crystal, space group, case, functional, remark, result, measured
tetragonal BaIn2Sb, P4mm, -, vdW-DF, -, electronic DOS in a window of about ±0.4 eV centered on the Fermi energy 0.285 states/eV per atom, -
rhombohedral Li3MgO, R-3m, -, vdW-DF2, -, electronic DOS in a window of about ±0.4 eV centered on the Fermi energy 0.412 states/eV per atom, -
thortveitite-type scandium pyrogermanate, C2/m, "Cr(Ge) defect, 1/6 substitution", DFT-HSE06, -, a 6.493 Å; lattice constant b 8.744 Å; cell parameter along the c axis 4.935 Å; mean distance between the dopant and its 4 nearest neighbours 1.773 Å; change in average atomic volume -0.153 %, -
Ta5Fe, P4/mmm, "(110) surface, 9.0 Å film", PBEsol+DMFT, -, calculated energy gap 0.00 eV, -
trigonal YAlSi2, P-3m1, -, DFT-r2SCAN, -, volume per atom 19.6 Å3/atom, -
Y5S7, C2/m, "Se substituting for S (site 2 of 4), 1 in 21", r2SCAN+rVV10, -, electronic DOS in a window of about ±0.4 eV centered on the Fermi energy 0.160 states/eV per atom, -
InSbSe3, -, sheet, DFT-r2SCAN, -, a 4.019 Å; height difference Δz between the highest and lowest atoms 6.552 Å, -
rhombohedral yttrium bromide (YBr3), R-3, "nanosheet, 1 monolayer", PET-MAD-S 1.6+D3(BJ) (machine-learned potential), -, cleavage energy 0.18 J/m^2, -
trigonal TiPtSTe3, P3m1, -, MS-B86bl, -, electronic DOS in a window of about ±0.4 eV centered on the Fermi energy 0.511 states/eV per atom; spin polarization ratio near the Fermi energy 31.11 %; highest spin moment of any atom 0.245 μB, -
(1 0 0)-oriented tetragonal U2Co2Al surface, P4/mbm, 7.0 Å thick film, DFT-PBEsol, -, magnetization M 0.44 μB per atom, -
C11b Ti2Pd, -, -, MACE-MPA-0 (machine-learned potential), -, heat of formation -0.46 eV/atom, -
(1 1 0)-oriented tetragonal Co3PdNi2 surface, P4/mmm, 3.5 Å thick film, DFT-HSE06, doubtful: it includes the strain energy of another functional's geometry, surface energy 1.49 J/m^2, -
(1 0 0)-oriented tetragonal MgLaPd2Al surface, P4/nmm, 8.5 Å thick film, WC, -, electronic DOS in a window of about ±0.2 eV centered on the Fermi energy 0.621 states/eV per atom, -
cubic AgCu2, Fd-3m, "neutral Cu(Ag) defect, 48-atom simulation cell", DFT-HSE06, -, electronic DOS in a window of about ±0.4 eV centered on the Fermi energy 0.232 states/eV per atom, -
(10-10)-oriented hexagonal MgCdZnS3 surface, P6_3mc, 6.9 Å thick film, EV93, -, electron affinity χ 3.44 eV, -
CoNiPt2, P-1, -, EAM (force field), -, volume per atom 12.7 Å3/atom, -
A15 V3Au, Pm-3n, -, MS-B86bl, -, electronic DOS in a window of about ±0.4 eV centered on the Fermi energy 1.346 states/eV per atom, -
trigonal Mo2V2S7Se, P3m1, -, rVV10, -, electronic DOS in a window of about ±0.4 eV centered on the Fermi energy 0.249 states/eV per atom; spin polarization ratio near the Fermi energy -34.81 %; highest spin moment of any atom 0.785 μB, -
orthorhombic Ca5Ag2Al, Fmmm, "Si(Al) defect, 1/4 substitution", vdW-DF-cx, doubtful: it includes the strain energy of another functional's geometry, substitutional energy -0.54 eV, -
(1 0 0)-oriented tetragonal ordered Sc0.2In0.8N surface, I4/m, 7.3 Å thick film, DFT-PBEsol, "doubtful: the cells may differ in a second way, such as a distortion that only some of them made, so their differences needn't come from the stated change", surface energy 0.99 J/m^2, -
(0 0 1)-oriented monoclinic Sc5S2 surface, C2/c, 6.2 Å thick film, MACE-MPA-0 (machine-learned potential), -, surface energy 1.08 J/m^2, -
(0 1 0)-oriented monoclinic Cd5SSe2Te2 surface, Cm, 6.6 Å thick film, DFT-PBEsol, -, surface energy 0.33 J/m^2, -
(1 0 0)-oriented barite-type barium chromate surface, -, 9.0 Å thick film, HSEsol, -, calculated energy gap 4.03 eV, "bulk BaCrO4 (Pnma): band gap 2.63 eV (powder, UV-visible diffuse reflectance)"
orthorhombic BaCo2S3, Cmcm, "Cl(S) defect (4-fold site), 1/12 substitution", r2SCAN+rVV10, doubtful, electronic DOS in a window of about ±0.4 eV centered on the Fermi energy 0.462 states/eV per atom; spin polarization ratio near the Fermi energy -18.18 %; total spin magnetic moment of the cell 17.31 μB, -
zinc-blende BeSe, F-43m, -, DFT-r2SCAN, -, polycrystalline P-wave velocity 6.057 km s⁻¹; S-wave velocity of the polycrystalline material 3.648 km s⁻¹; Debye temperature from elastic constants 464.8 K, -
Pd4AuZn5, P4/mmm, "(110) surface, 6.1 Å film", r2SCAN+rVV10+SOC, -, calculated energy gap 0.00 eV, -
orthorhombic Cs4Au2AsBi, Amm2, "Sn(Bi) defect, 1/4 substitution", SOGGA, doubtful: it includes the strain energy of another functional's geometry, substitutional energy 0.74 eV, -
Ca6Au5Cu, Cmmm, "neutral Au vacancy (site 3 of 3), 36-atom cell", DFT-r2SCAN, -, mean outward relaxation of the nearest neighbours around the defect 0.024 Å; maximum host-atom displacement 0.035 Å, -
hexagonal barium nickelate (BaNiO3), P6_3mc, "Rh(Ni) defect, 1/6 substitution", HISS, doubtful: the cell isn't fully relaxed, calculated largest energy gap near the Fermi level 2.970 eV; calculated energy gap between occupied and unoccupied states 2.970 eV; total spin magnetic moment of the cell 1 μB; highest spin moment of any atom 0.678 μB, -
hexagonal scandium monotelluride (ScTe), P6_3/mmc, "(11-20)-oriented surface, 10.2 Å thick film", DFT-PBEsol, -, E_vac − E_F 3.37 eV, -
(1 0 0)-oriented orthorhombic NiAl2 surface, Immm, 4.7 Å thick film, DFT-PBEsol, -, E_vac − E_F 4.52 eV, -
tetragonal K2Sc2Bi2Se, I4/mmm, "neutral v(Se) defect, 35-atom simulation cell, with respect to the elemental phases", DFT (LDA), doubtful: it includes the strain energy of another functional's geometry, defect formation energy 3.77 eV, -